First-principles data

[DFT (LDA)] Ti-Ir-Co compound Ti2IrCo5 (space group Amm2, #38): formation energy per atom = -0.39 eV per atom
[DFT-PBEsol] Nb3TiO8 (niobium titanium oxide) (space group Cmmm, #65): formation energy per atom = -2.72 eV per atom
[PET-OMAD-S (machine-learned potential)] alpha2-trititanium aluminide: formation energy per atom = -0.28 eV per atom; vs lab value: formation enthalpy = -100 kJ/mol
[DFT-PBE] CuAl2-type chromium diantimonide, FM state: formation energy per atom = 0.15 eV per atom
[r2SCAN+rVV10] Ga3PAsSb (space group Imm2): formation energy per atom = -0.33 eV per atom
[PET-MAD-S 1.6 (machine-learned potential)] Li2TaNbP2Cl2 (space group P-6m2, #187) (remark: doubtful: it includes the strain energy of another functional's geometry): formation energy per atom = -0.76 eV per atom
[DFT (LDA)] Hg8S3Se3Te2 (space group P3m1, #156): formation energy per atom = -0.18 eV per atom
[DFT-PBEsol] Au2ScGaO4 (gold scandium gallium oxide) (space group P-3m1, #164) (remark: doubtful: it includes the strain energy of another functional's geometry): formation energy per atom = -1.71 eV per atom
[rev-vdW-DF2] lacunar spinel Mo4GaS8 (space group F-43m, #216) (remark: doubtful: it includes the strain energy of another functional's geometry): formation energy per atom = -0.93 eV per atom
[DFT-PBE] BaPbHf2O6 (barium lead hafnium oxide) (space group P4/mmm, #123) (remark: doubtful: it includes the strain energy of another functional's geometry): formation energy per atom = -2.88 eV per atom
[PET-MAD-S 1.6+D3(BJ) (machine-learned potential)] Hg6SeSTe4 (space group C222, #21): formation energy per atom = -0.20 eV per atom
[DFT-r2SCAN] ScBiAl2O6 (scandium bismuth aluminum oxide) (space group P4/mmm, #123): formation energy per atom = -2.72 eV per atom
[DFT-PBE] B2NP (space group R3m, #160): formation energy per atom = -0.26 eV per atom
[RPBE] L12 ScPd3: formation energy per atom = -0.83 eV per atom
[DFT-r2SCAN] Zr-Ir compound Zr2Ir (space group I4/mcm, #140): formation energy per atom = -0.76 eV per atom
[r2SCAN+rVV10] Pt3PdGe2Si2 (space group Pm) (remark: doubtful: it includes the strain energy of another functional's geometry): formation energy per atom = -0.57 eV per atom
[PET-OMat-S (machine-learned potential)] PdNi3Si4 (palladium nickel silicide) (space group Pm, #6): formation energy per atom = -0.47 eV per atom
[PBE+U] KMn4SbO7 (space group Cmc21): formation energy per atom = -1.99 eV per atom
[optB88-vdW] ZrTaGe2Si2 (space group C2, #5): formation energy per atom = -0.30 eV per atom
[DFT-r2SCAN] Pb3Zr2O7 (space group I4/mmm): formation energy per atom = -2.38 eV per atom
[MACE-MPA-0 (machine-learned potential)] KNaH2O2 (space group Pm, #6): formation energy per atom = -1.42 eV per atom
[MS2] Hf3P4 (hafnium phosphide) (space group I-43d, #220) (remark: doubtful: it includes the strain energy of another functional's geometry): formation energy per atom = -1.02 eV per atom
[DFT-r2SCAN] TaNb2VO10 (space group Pm) (remark: doubtful: it includes the strain energy of another functional's geometry): formation energy per atom = -2.85 eV per atom
[rSCAN] Pd3TeSe5 (space group P31m) (remark: doubtful: it includes the strain energy of another functional's geometry): formation energy per atom = -0.30 eV per atom
[DFT-PBE] In5P3As2 (space group R3m, #160): formation energy per atom = -0.23 eV per atom
[AM05] Li3LaPBi (space group P3m1, #156): formation energy per atom = -0.83 eV per atom
[DFT (LDA)] Sb2Sr2CaFe2O8 (space group I4/mmm) (remark: doubtful: it includes the strain energy of another functional's geometry): formation energy per atom = -2.25 eV per atom
[rVV10] WRe3S2Se6 (space group P3m1): formation energy per atom = -0.22 eV per atom
[DFT-PBEsol] Sc5FeN6 (scandium iron nitride) (space group P-3m1, #164): formation energy per atom = -1.74 eV per atom
[PBE+D3(BJ)] WReSeTe3 (space group Pm, #6): formation energy per atom = -0.09 eV per atom
[DFT (LDA)] GeSn3S7Se (space group P3m1, #156) (remark: doubtful: it includes the strain energy of another functional's geometry): formation energy per atom = -0.44 eV per atom
[PBE+U] colquiriite-type LiCaVF6: formation energy per atom = -3.59 eV per atom